Computed values

formula  symmetry  case  functional  remark  result  experiment
Ga$_3$AuO$_6$  P$\bar{1}$, triclinic  -  MACE-MPA-0 (machine-learned potential)  -  Voigt–Reuss–Hill shear modulus 54.77 GPa; Young's modulus (Voigt–Reuss–Hill average) 145.0 GPa; Poisson's ratio (Hill) 0.324; longitudinal sound velocity v$_l$ (polycrystalline) 5.374 km/s; v$_t$ (polycrystal) 2.743 km/s; elastic-constant Debye temperature T$_D$ 405.9 K  -
Au$_5$NiAs  P4/mmm, tetragonal  -  BEEF-vdW  -  ΔE$_f$ 0.16 eV per atom  -
NaLi2AcBi2  P-3m1  -  r2SCAN  -  average volume per atom 27.3 A^3/atom  -
K2ZrPoO6  P4/mmm  P4/mmm order with 67% unlike pairs  LDA  doubtful: it includes the strain energy of another functional's geometry  E − E(Fm$\bar{3}$m ordering) 47.45 meV/atom  -
Ti$_5$Ir$_6$Al  Immm, orthorhombic  -  HSE12  -  density of electronic states g(E) within roughly 0.4 eV on either side of the Fermi level 0.279 states/eV per atom  -
Fr$_3$NaBrCl$_3$  Amm2, orthorhombic  -  PBEsol  -  m$_e$* 0.35 m0  -
Hf$_2$SnS$_2$Se$_4$  P3m1, trigonal  -  r2SCANh  -  calculated E$_g$ (direct) 2.236 eV  -
LaFBr$_2$  R3m, rhombohedral  same cell size and shape as LaFI$_2$  DD-RSH-CAM  -  calculated band-gap energy 6.93 eV  -
LaYScAlO6  R3  -0.8% biaxial strain in the (0001) plane  PBEsol  without LO-TO splitting  maximum zone-center phonon frequency (no LO-TO splitting) 725 cm^-1  -
tetragonal ZrO$_2$  -  -  HSE06  -  average volume per atom 11.2 A^3/atom  volume = 11.16 Å³/atom (diffraction)
RaMoF$_6$  R$\bar{3}$m, rhombohedral  -  PBEsol  -  ΔE$_f$ -3.00 eV per atom  -
Y$_4$AuZn  P4/mmm, tetragonal  -  OFR2  -  density of electronic states g(E) within roughly 0.2 eV on either side of the Fermi level 1.442 states/eV per atom  -
MgBi$_2$O$_6$  P$\bar{4}$2$_1$m, tetragonal  -  SevenNet-0 (machine-learned potential)  -  bulk modulus B$_0$ 110 GPa  -
Al$_2$GaP$_2$As  I4mm, tetragonal  biaxially strained by +0.5% in the (110) plane  r2SCAN  -  lattice strain perpendicular to the (110) planes -0.318 %  -
UCd$_2$O$_5$  C2/c, monoclinic  biaxially strained by +2% in the (001) plane  HSE06  -  calculated E$_g$ (direct) 3.849 eV; hole effective mass m$_h$* harmonically averaged over directions 2.165 m0  -
Sn4SO7  R3  -  revTPSS  -  calculated band-gap energy 0.27 eV  -
ordered In$_{2.5}$Ga$_{0.5}$Te$_4$  I$\bar{4}$, tetragonal  -  HSE06  -  calculated band-gap energy 0.00 eV  -
RhPd$_3$  Cmmm, orthorhombic  -  HSE06  -  average volume per atom 14.5 A^3/atom  -
MnFeAu4Pd3  P-1  P-1 order with 67% unlike pairs  r2SCAN  -  density ρ 14.21 g/cm³; mean nearest-neighbor separation 2.752 Å; cell parameter a 4.906 Å; length of lattice vector b 7.446 Å; unit-cell parameter c 8.435 Å  -
MgPd2Ga  Fm-3m  -  PET-OMat-S (machine-learned potential)  -  ΔE$_f$ -0.70 eV per atom  -
CoRh  Pnma, orthorhombic  -  MACE-MPA-0 (machine-learned potential)  -  average volume per atom 12.7 A^3/atom  -
Mg$_2$SnCdSe$_4$  C2/m, monoclinic  biaxially strained by -1.5% in the (010) plane  PBEsol  -  average volume per atom 22.0 A^3/atom  -
Cs$_2$UO$_2$I$_4$  C2/m, monoclinic  -  PBEsol  -  density ρ 5.002 g/cm³; cell parameter a 12.93 Å; length of lattice vector b 8.517 Å; unit-cell parameter c 6.477 Å; mean distance between the I site and its first-shell neighbors 3.028 Å  -
VRuCoGa  P4mm, tetragonal  -  PBEsol  -  bulk modulus B$_0$ 193 GPa  -